Rh_Pt[0] in rhombohedral RhPt in R-3m, no. 166 (supercell size: 32 atoms) was studied in r²SCAN, where its density of states N(E) averaged over approximately EF ± 0.4 eV equals 1.512 states/eV per atom.
Va_Ge[0] in tetragonal MgGePb2N4 in I-4, no. 82 (supercell size: 32 atoms) was studied in LDA, where its density of states N(E) averaged over approximately EF ± 0.4 eV equals 0.226 states/eV per atom.
A (0 0 1)-oriented surface of tetragonal Ti2Ag in I4/mmm, no. 139 (t_film = 11.8 Å) was studied in PBE+rVV10L (remark: doubtful: it includes the strain energy of another functional's geometry), where its surface formation energy equals 2.94 J/m².
Within MACE-MPA-0 (machine-learned potential), monoclinic ordered ScIn0.5Al0.5O3 in Cm, no. 8 is found to have a cell volume per atom of 12.7 Å3/atom.
An isolated sheet of Ga6Te2Se3S was studied in HSE06, where its calculated bandgap energy equals 2.43 eV.
A (1 1 0)-oriented surface of zinc-blende cadmium(II) sulfide (t_film = 12.6 Å) was studied in PW91 (remark: doubtful: it includes the strain energy of another functional's geometry), where its surface formation energy equals 0.43 J/m².
Within HSE06, rock-salt SnSe in Fm-3m (remark: doubtful: the gap is so narrow that the bands may be crossed or inverted) is found to have a calculated lowest direct bandgap of 0.089 eV. Experiment gives SnSe (orthorhombic (GeS-type, Pnma)) a smallest direct gap of 1.07 eV (single crystal, 20 K, photoreflectance).
A (1 0 0)-oriented surface of orthorhombic ScTaAl2 in Pmn21, no. 31 (t_film = 7.6 Å) was studied in PBEsol, where its mean nearest-neighbour distance equals 2.731 Å, its slab thickness d between the centres of the outermost atoms equals 6.657 Å and its minimum interatomic distance equals 2.645 Å.
Within optB88-vdW, monoclinic PtNiGeSi in P21/m, no. 11 (remark: doubtful: it includes the strain energy of another functional's geometry) is found to have an E_form of -0.36 eV per atom.
A (0 0 1)-oriented surface of monoclinic ordered Ge0.4Si0.6 in C2/m, no. 12 (H-capped slab of thickness 16.0 Å) was studied in PBEsol, where its CBM depth below vacuum equals 3.86 eV.
Within LDA, the (101) surface of TiV4Si3 in I4/mcm (6.3 Å film) is found to have a density of states N(E) averaged over approximately EF ± 0.2 eV of 1.068 states/eV per atom.
Within PBE, Al_Si (5-fold site) in orthorhombic SrHg2Si2 in Imm2, no. 44 (-1.2% biaxial strain in the (001) plane (indexed on the ordered cell), 25% Al doping) is found to have a unit cell dimension a of 4.013 Å, a cell length b of 5.168 Å, a lattice constant c of 11.50 Å, an average nearest-neighbor distance at the 5-coordinate dopant site of 2.634 Å and a ΔV_atom/V_atom of 1.363 %.
rhombohedral ordered Hf0.5Zr0.5RuSb in R3m, no. 160 was studied in PBEsol, where its calculated bandgap energy equals 0.00 eV.
β-Mn-type Mo3Al2C was studied in PBE (remark: doubtful: it includes the strain energy of another functional's geometry), where its E_form equals -0.20 eV per atom.
Va_Mo[0] (next to 3 S and 3 Te) in trigonal ordered W0.5Mo0.5STe in P3m1, no. 156 (36-site supercell, all Δμ = 0 relative to the elemental phases) was studied in MACE-MPA-0+D3(BJ) (machine-learned potential), where its E_f equals 2.85 eV.
tetragonal Al4As3PO16 in I-4, no. 82 was studied in PBE, where its calculated density equals 2.562 g/cm³, its mean nearest-neighbour distance equals 1.687 Å, its unit cell dimension a equals 7.267 Å, its lattice constant c equals 15.21 Å, its As–neighbour distance averaged over the 4 closest atoms equals 1.715 Å and its P–neighbour distance averaged over the 4 closest atoms equals 1.545 Å.
Within r²SCAN, Cd_In in cubic Ir3In in Pm-3m, no. 221 (on 1 of 8 sublattice sites) is found to have a density of states N(E) averaged over approximately EF ± 0.4 eV of 0.939 states/eV per atom.
Zn substituting for In (site 1 of 2) in GaInAs2 in P3m1 (1 in 8) was studied in LDA, where its substitution energy equals 0.16 eV.
tetragonal ordered Na0.5Li0.5H in P4/mmm, no. 123 was studied in GW (G₀W₀@PBE), where its calculated bandgap energy equals 5.62 eV.
Within PBEsol, a (0 1 0)-oriented surface of monoclinic ordered NbAs1.5P0.5 in Cm, no. 8 (t_film = 10.0 Å) is found to have a work function φ of 4.49 eV.
NaKCl2 in Cmcm was studied in LDA, where its harmonic mean of the directional hole effective masses equals 3.891 mₑ.
monoclinic Li3Al2GaO6 in C2/m, no. 12 was studied in PBEsol, where its ε(0) equals 12.8.
Within PBEsol, Ag_i[0] in rhombohedral AgAl in R-3m, no. 166 (Ag-rich environment, 32 atoms per supercell) is found to have an E_f of 2.55 eV.
C_N (site 5 of 8) in monoclinic ordered Si2.5Ge0.5N4 in Cc, no. 9 (on 1 of 16 sublattice sites) was studied in PBE, where its unit cell dimension a equals 7.861 Å, its cell length b equals 13.76 Å, its lattice constant c equals 5.754 Å, its average nearest-neighbor distance at the 3-coordinate dopant site equals 1.839 Å and its ΔV_atom/V_atom equals 1.210 %.
Mg3AsP in Cmme was studied in GW (G₀W₀@PBE), where its calculated bandgap energy equals 1.04 eV.
Within PBE, NaZnSb in P4/nmm is found to have a cell volume per atom of 24.9 Å3/atom. Measurements on it find a volume of 24.61 Å³/atom (diffraction).
Within r²SCAN, Hf_Ti (3-fold site) in hexagonal titanium aluminium carbide 312 in P63/mmc, no. 194 (on 1 of 24 sublattice sites) is found to have a substitution energy of 0.27 eV.
A (0001)-oriented surface of hcp magnesium metal in P63/mmc, no. 194 (t_film = 10.3 Å) was studied in PET-MAD-S 1.6 (machine-learned potential), where its surface formation energy equals 0.64 J/m². Experimentally, Mg (P63/mmc) has a mean surface energy of 0.79 J/m².
Within PBE, a (1 1 0)-oriented surface of zinc-blende gallium(III) nitride (t_film = 7.9 Å) (remark: doubtful: it includes the strain energy of another functional's geometry) is found to have a surface formation energy of 2.01 J/m².
Va_O[0] (site 1 of 4) in monoclinic AgFeMo2O8 in P2, no. 3 (24-site supercell, all Δμ = 0 relative to the elemental phases) was studied in r²SCAN (remark: not the ground state; doubtful: it includes the strain energy of another functional's geometry), where its E_f equals 3.26 eV.
Within RPBE, a (1 0 0)-oriented surface of tetragonal MoGaAs in I4mm, no. 107 (t_film = 4.9 Å) is found to have a work function φ of 4.45 eV.
Within PET-OMAD-S+D3(BJ) (machine-learned potential), K2CdZnBi2 in P-6m2 is found to have an E_form of -0.22 eV per atom.